Calculated properties

We ran r2SCAN on Fe6ZnInN2 (R-3m, #166) and found that its rigidity modulus is 71 GPa and its Young's modulus E is 185 GPa.

When the (100) face of triiron silicide (I-42m, #121) is calculated with r2SCAN, the surface energy per unit area is 2.08 J m-2.

When silver indium ditelluride (I-42d, #122) is calculated with r²SCAN+rVV10, the cell volume per atom is 33.5 Å³ per atom. Experiment gives it a volume of 33.02 Å³/atom (diffraction).

When the (201) surface of Mg2Ag5 (C2/c) is calculated with r2SCAN, the surface energy per unit area is 0.91 J m-2.

When the (11-21) surface of Nd2Zn6Ge3 (P-62m) is calculated with r2SCAN, the surface energy per unit area is 1.00 J m-2.

We ran r2SCAN on the (100) face of zircon-type terbium orthovanadate (remark: 4f levels left out) and found that its ionization energy is 7.57 eV.

We ran r2SCAN on ordered Cd0.2Zn0.8Se (I-4, #82) and found that its K_0 is 62 GPa.

When Ba2Zn3F10 (C2/m, #12) is calculated with r²SCAN+rVV10, the K_0 is 81 GPa.

When the (110) face of ZrSnO4 (Cmmm, #65) is calculated with r²SCAN+rVV10, the surface energy per unit area is 1.59 J m-2.

When the (10-14) surface of Ti2VMo2 (R-3m) is calculated with r2SCAN, the surface energy per unit area is 2.45 J m-2.

When LaCoN3 (P21/c) (temperature: 300) is calculated with HSE06, the four-phonon scattering rate normalized to the total rate for heat-carrying phonons at 300 K (BTE at the HSE06 level) is 9.4 % and the phonon MFP at 50% of cumulative κ_L at 300 K from the HSE06 Boltzmann transport equation is 16.6 nm.

When AgMg2GaTe4 (I-42m, #121) is calculated with Boltzmann equation in r²SCAN, the coherence fraction κ_C/(κ_P + κ_C) at 300 K from r2SCAN BTE calculations is 2.73 %, the κ_L,max/κ_L,min at 300 K (r2SCAN, BTE) is 1.01, the κ_lat along the lowest-conductivity axis (T = 300 K, BTE, r²SCAN) is 2.70 W/mK, the mean ratio of phonon line width to phonon frequency at 300 K (DFT-BTE, r2SCAN) is 1.55 % and the average lattice thermal conductivity at 300 K from the Boltzmann transport equation with r2SCAN is 2.71 W/mK.

When the (211) face of antiperovskite Ti3InN is calculated with r2SCAN, the surface energy per unit area is 2.03 J m-2.

We ran evGW0 from r²SCAN on Zn2Ge3O8 (P4332, #212) and found that its evGW0 direct band gap is 5.66 eV.

When LiCl (P63mc) is calculated with HSE06, the calculated min. direct gap is 7.35 eV. When LiCl (rock salt, Fm-3m) is measured, the band gap is 9.4 eV (mostly low-temperature values).

We ran r2SCAN on CaAgSn (Pnma) and found that its net magnetic moment μ is 0.00 μ_B/atom.

We ran r2SCAN on Ca3Ir4Ge4 (I-43m, #217) and found that its cell volume per atom is 19.8 Å³ per atom.

When NaIn5S8 (R-3m) is calculated with r²SCAN+rVV10, the K_0 is 72 GPa.

We ran r²SCAN+U on the (10-2) face of angelellite (Fe4O3(AsO4)2) and found that its ionization energy is 7.34 eV.

When ScB3O6 (C2, #5) is calculated with r²SCANh (remark: without LO-TO splitting), the highest phonon wavenumber at q = 0 (without LO–TO splitting) is 1543 1/cm.

We ran r²SCANh on InAl7N8 (Cm) and found that its bandgap calculated with spin–orbit coupling (SOC) is 4.54 eV, its crystal density is 3.95 g cm⁻³ and its decomposition energy (negative if stable) is 46 meV atom⁻¹.

When Fe5SiB2 (I4/mcm, #140) is calculated with r2SCAN, the cell volume per atom is 9.9 Å³ per atom.

We ran r²SCAN+U on the (12-1) face of RaMgCrF7 (P21/c, #14) (non-spin-polarized) and found that its surface energy per unit area is 0.60 J m-2.

We ran HSE06 on SrHfGeO5 (C2/c, #15) and found that its net magnetic moment μ is 0.00 μ_B/atom.